DFT results

SnPt2O6 [C2/m, #12], shear strain of +4.5% between the [001] and [010] directions by LDA -> theoretical band gap 1.46 eV
TiPd2 [I4/mmm, #139], uniaxial strain ε = -1.5% along [100] by GGA-PBEsol -> theoretical band gap 0.00 eV
SnV2S5Te [P3m1], +0.5% biaxial strain in the (0001) plane by r²SCAN -> theoretical band gap 0.00 eV
NpS2 [P4/nmm, #129] by HISS -> theoretical band gap 0.00 eV
HfZr2S6 [P-31m], on the lattice of HfTi2S6 by HSE06+D3(BJ) -> theoretical band gap 1.09 eV
YIr2Si2 [P4/nmm], -1.2% uniaxial strain along [001] by GGA-PBEsol -> theoretical band gap 0.00 eV; vs observed: unstrained YIr2Si2 (P4/nmm): band gap = 0 eV (a metal, no gap)
ScMo2AlIn3 [Fmm2, #42] by HSE -> theoretical band gap 0.00 eV
CrNb2CN2 [I4/mmm, #139] by PBEsol+DMFT -> theoretical band gap 0.00 eV
InSiS3 [P-31m, #162], +3% uniaxial deformation along [1-100], cell otherwise fixed by DD-r2SCANH -> theoretical band gap 2.44 eV
PbHg2S2Se [C2, #5] by LDA -> theoretical band gap 1.13 eV
Sr2CoZnO2S2 [P3m1, #156] by r²SCAN -> theoretical band gap 1.28 eV
Ti4SnS10 [C2/m, #12] by LDA (remark: doubtful: the gap is so narrow that the bands may be crossed or inverted) -> theoretical band gap 0.10 eV
Y4Hf3Si3O18 [Cm, #8], constrained to the Y4Hf3Ti3O18 lattice by vdW-DF3-opt1 -> theoretical band gap 3.52 eV
Sb4SSe3Te2 [R3m, #160], biaxial ε∥ = -2%, (0001) plane by HSE06+D3 -> theoretical band gap 0.71 eV
ordered SrIn0.75Al0.25 [Pmm2, #25] by BEEF-vdW -> theoretical band gap 0.00 eV
TiMoReSe6 [Cm, #8], -3.6% biaxial strain in (010), no Poisson relaxation by rev-vdW-DF2 -> theoretical band gap 0.00 eV
Ti2Ni12Si7 [P-3, #147] by HSE -> theoretical band gap 0.00 eV
Li2TiF6 [P42/mnm] by GGA-PBEsol -> theoretical band gap 4.55 eV
Zn3CuS4 [P-43m, #215], uniaxial strain ε = +2% along [111] by HSE -> theoretical band gap 0.00 eV
Mg6Pd2AlGa [Pmm2, #25], uniaxial strain ε = +1% along [010] by vdW-DF-cx -> theoretical band gap 0.00 eV
Cu7Tl [Fm-3m, #225] by r²SCAN -> theoretical band gap 0.00 eV
C18H16N4O2 [P-1], at 6 GPa by HSE06+D3(BJ) -> theoretical band gap 2.25 eV
gamma-TiCu [P4/nmm, #129], shear strain of +1.5% between the [110] and [001] directions by LDA -> theoretical band gap 0.00 eV
Ti2Sn [P6_3/mmc, #194], +3% uniaxial deformation along [11-20], cell otherwise fixed by r²SCAN -> theoretical band gap 0.00 eV
Fe5Pt4Co [P4/mmm, #123] by HSE -> theoretical band gap 0.00 eV
Ga4AlN2Sb3 [R3m] by AM05 -> theoretical band gap 0.00 eV
Nb6FeBi2 [P-62m, #189], biaxial ε∥ = -1.5%, (11-20) plane by MS-B86bl -> theoretical band gap 0.00 eV
Mo2Ga2C [P6_3/mmc, #194], uniaxial strain ε = +1.6% along [0001] by HSE -> theoretical band gap 0.00 eV; vs observed: unstrained Mo2Ga2C (P63/mmc): band gap = 0 eV (metallic, no gap)
hexagonal delafossite ScCuO2, shear strain of +3.6% between the [1-100] and [11-20] directions by DD-r2SCANH -> theoretical band gap 3.89 eV; vs observed: unstrained ScCuO2 (phase not stated): optical gap = 3.3 eV
NaMnO2 [P-1], on the lattice of AgMnO2 by HSE -> theoretical band gap 1.18 eV
Sr3Pd7Cu2 [R-3m, #166], 2.5 GPa by HSE -> theoretical band gap 0.00 eV
Ir2Co7Ni [P3m1] by PBEsol+DMFT -> theoretical band gap 0.00 eV